DFT results

trigonal H$_{6}$KLaZn (space group P3m1), shear strain of +1.5% between the [0001] and [1-100] directions
functional: DFT-PBEsol
calculated smallest direct gap: 1.486 eV

cubic GeTi (space group F-43m)
functional: hybrid DFT (HSE06)
calculated smallest direct gap: 0.744 eV

monoclinic GeSi$_{7}$ (space group Pm)
functional: hybrid DFT (HSE06)
calculated smallest direct gap: 1.003 eV

tetragonal BaGeH$_{2}$O$_{4}$ (space group I-42d), keeping the SrH$_{2}$GeO$_{4}$ lattice
functional: HSE06@PBE
calculated smallest direct gap: 6.763 eV

B20 ruthenium monosilicide, uniaxial strain ∥ [111]: -3%
functional: vdW-DF-cx
calculated smallest direct gap: 0.262 eV
expt.: unstrained RuSi (P213): band gap = 0.31 eV (activated resistivity)

trigonal AgBr$_{2}$K (space group P-3m1), pressurized to 3 GPa
functional: PBE0
calculated smallest direct gap: 4.012 eV

Ga3AlO6 (space group Cm), -2.4% biaxial strain in the (100) plane
functional: PBE+D3
calculated smallest direct gap: 2.674 eV
expt.: Al0.5Ga1.5O3 (alloy, monoclinic beta, C2/m): band gap = 5.15 eV (film, XPS energy loss onset)

Ge3Sn3N8 (space group R3)
functional: PBE0@PBE
calculated smallest direct gap: 2.080 eV

orthorhombic AlGa$_{2}$N$_{3}$ (space group Immm), uniaxial strain ∥ [001]: -1%
functional: optB88-vdW
calculated smallest direct gap: 1.474 eV
expt.: AlGa2N3 (alloy, P63mc): band gap = 4.09 eV (film, photoluminescence peak)

cubic yttrium fluoride (space group Pm-3m), relaxed from the R32 structure
functional: hybrid DFT (HSE06)
calculated smallest direct gap: 9.704 eV

rhombohedral BiO$_{14}$Sb$_{3}$Zr$_{4}$ (space group R-3m)
functional: HSE06@PBE
calculated smallest direct gap: 3.212 eV

tetragonal N$_{8}$Si$_{5}$Zr (space group I-4), uniaxial strain ∥ [100]: +1.6%
functional: HSE06@PBE
calculated smallest direct gap: 4.454 eV

trigonal Al$_{3}$AsPSb (space group P3m1)
functional: r2SCAN+rVV10
calculated smallest direct gap: 1.083 eV

SSeSn, 2D sheet
functional: hybrid DFT (HSE06)
calculated smallest direct gap: 2.092 eV

trigonal CdS$_{2}$SeZn$_{2}$ (space group P3m1)
functional: HSE06@PBE
calculated smallest direct gap: 2.342 eV

tetragonal MoO$_{6}$W (space group P4mm), (001) in-plane biaxial strain of -0.8%
functional: PBE0@PBE
calculated smallest direct gap: 2.365 eV